In3Rh2Ir (space group Cmmm, orthorhombic) by DFT (PBEsol) -> compression modulus 183 GPa
ScBi2AlO6 (space group P21/c) by DFT (PBEsol) -> compression modulus 177 GPa
La2SnI2 (space group P-3m1) by PET-OMat-S+D3(BJ) (machine-learned potential) -> compression modulus 21 GPa
SnNiPd (space group P21/m, monoclinic) by DFT (PBEsol) -> compression modulus 150 GPa
triiron aluminide (space group Immm, orthorhombic) by r2SCAN meta-GGA (remark: doubtful: it relaxed to a cell whose proportions differ from the given one's by over 8%) -> compression modulus 161 GPa; vs experimental value: Fe3Al (Fm-3m): bulk modulus 144 GPa (single crystal, single-crystal elastic constants)
Ni14MoV (space group Imm2, orthorhombic) by SevenNet-l3i5 (machine-learned potential) -> compression modulus 220 GPa
InSc2YC (space group P4/mmm, tetragonal) by vdW-DF2 -> compression modulus 83 GPa
AuAgSb2Te2 (space group Cm, monoclinic) by r2SCAN meta-GGA -> compression modulus 29 GPa
Ti6CN2O3 (space group C2/m) by MACE-MPA-0 (machine-learned potential) -> compression modulus 212 GPa
Cr4GeC2As (space group P-6m2, hexagonal) by PET-OMat-S (machine-learned potential) -> compression modulus 175 GPa
Ru6ZrHf5 (space group Cmmm, orthorhombic) by DFT (PBEsol) -> compression modulus 211 GPa
SnPb4SSe4 (space group C2/m, monoclinic) by DFT (PBEsol) -> compression modulus 55 GPa
Mo3Ti4 (space group C2/m, monoclinic) by DFT (PBEsol) -> compression modulus 171 GPa
Al7P4Sb2As (space group P1, triclinic) by r2SCAN meta-GGA -> compression modulus 77 GPa
MgCd3HgTe5 (space group Cm) by PET-OMat-S (machine-learned potential) -> compression modulus 34 GPa
MgCdSSe (space group P4/mmm) by PET-OMAD-S (machine-learned potential) -> compression modulus 72 GPa
La3SeO3 (space group R-3, rhombohedral) by DFT (PBEsol) -> compression modulus 85 GPa
Pb3MgS3Se (space group Cm, monoclinic) by MACE-MPA-0 (machine-learned potential) -> compression modulus 44 GPa
Zn3Ag4 (space group I4/mmm, tetragonal) by DFT (PBEsol) -> compression modulus 114 GPa
CuAuPt2 (space group R-3m, rhombohedral) by PET-OMAD-S (machine-learned potential) -> compression modulus 210 GPa
MoNbTaP3 (space group Amm2, orthorhombic) by PET-MAD-S 1.6 (machine-learned potential) -> compression modulus 175 GPa
TaW3S2Se6 (space group P-6m2) by rVV10 -> compression modulus 52 GPa
ordered BeSn0.5Si0.5Sb1.5As0.5 (space group P1, triclinic) by PET-MAD-S 1.6 (machine-learned potential) -> compression modulus 59 GPa
CeYRh2P2 (space group Pc) by PET-OMat-S (machine-learned potential) -> compression modulus 131 GPa
AgNi2Zr2 (space group P4/mbm, tetragonal) by EAM (force field) -> compression modulus 134 GPa
Zn2RuZr3 (space group P-3m1, trigonal) by MACE-MPA-0 (machine-learned potential) -> compression modulus 132 GPa
ordered Ta0.25Nb0.75S2 (space group Immm, orthorhombic) by PET-OMAD-S (machine-learned potential) (remark: doubtful: the cell is unstable against strain in DFT) -> compression modulus 113 GPa
AgBa2SbO6 (space group I4/m, tetragonal) by PBEsol+D3(BJ) -> compression modulus 122 GPa
Pt4Fe3Ti2 (space group C2/m, monoclinic) by EAM (force field) -> compression modulus 211 GPa
NiNb2Si2 (space group C2/m, monoclinic) by r2SCAN meta-GGA -> compression modulus 215 GPa
ordered In0.25Ga0.75P0.75Sb0.25 (space group P3m1, trigonal) by PET-OMat-S (machine-learned potential) -> compression modulus 58 GPa
Hf2Ti3Ge4 (space group P21/c) by PET-OMAD-S (machine-learned potential) -> compression modulus 131 GPa